formula, symmetry, system, functional, remark, result, lab value
InGa2Al3N6, #8, 8 GPa, HSE06@PBE, -, computed band gap 3.4 eV, -
Cs3Bi7Se12, Cm, -, DFT-PBEsol, -, computed band gap 0.5 eV, -
HgZnSSe, #156, -, PET-OMAD-S (machine-learned potential), -, mean atomic volume 24 Å³ per atom, -
ZrTaTe4, #164, -0.75% axial strain in the [11-20] direction, rev-vdW-DF2, -, density of states within about 0.2 eV of the Fermi energy 0.564 states/eV per atom, -
Zn8S7Se, #156, ε_biax = +0.75% in the (0001) plane, DFT-PBE, -, strain energy Es 0.785 meV atom⁻¹; average in-plane stress (tensile positive) 1.049 GPa, -
Mn3AsF12, #229, -, PBE+U, -, lattice parameter a 8.026 angstrom, -
zinc blende boron phosphide, -, -, PET-MAD-S 1.6 (machine-learned potential), -, mean atomic volume 12 Å³ per atom, volume = 11.77 Å³/atom (diffraction)
hexagonal Ge2Sb2Te5, P-3m1, -1.6% biaxial strain in the (0001) plane, rVV10, -, strain energy Es 3.866 meV atom⁻¹; average in-plane stress (tensile positive) -1.243 GPa, -
Se, P3121, +3% biaxial strain in the (0001) plane, PBE+D3(BJ), without LO-TO splitting, ω_max(Γ) 209 1/cm, "unstrained Se (trigonal, P3121): highest zone-centre phonon = 237 cm⁻¹ (A1 mode, Raman scattering)"
WMoN2, #187, -, PET-MAD-S 1.6 (machine-learned potential), -, softest optical mode frequency at q = 0 (negative if unstable) 92.40 1/cm, -
SnGeSi6O16, #5, ε_biax = +1% in the (010) plane, DFT-PBEsol, -, mean atomic volume 15 Å³ per atom, -
Zr2As3PS12, Pm, +0.75% shear strain between [001] and [010], DFT-PBE, doubtful, total (electronic + ionic) dielectric constant 13, -
Ta3NbTi2C6, #6, -, DFT-PBE, -, density of states within about 0.4 eV of the Fermi energy 0.321 states/eV per atom, -
wurtzite indium antimonide, #186, -, DFT-PBEsol, doubtful, Voigt–Reuss–Hill shear modulus 19.77 GPa; E_VRH 51.40 GPa; C11 71.36 GPa; C12 32.91 GPa; C13 22.84 GPa; C33 85.36 GPa, "InSb (F-43m): shear modulus = 22.1 GPa (isotropic average of measured elastic constants); InSb (zincblende, F-43m): Young's modulus = 61.9 GPa (isotropic polycrystal average)"
WC-type NbN, P-6m2, -, PW91, -, density of states within about 0.2 eV of the Fermi energy 0.117 states/eV per atom, -
In6AsSb5, #156, ε_biax = +1% in the (0001) plane, DFT-PBEsol, -, mean atomic volume 34 Å³ per atom, -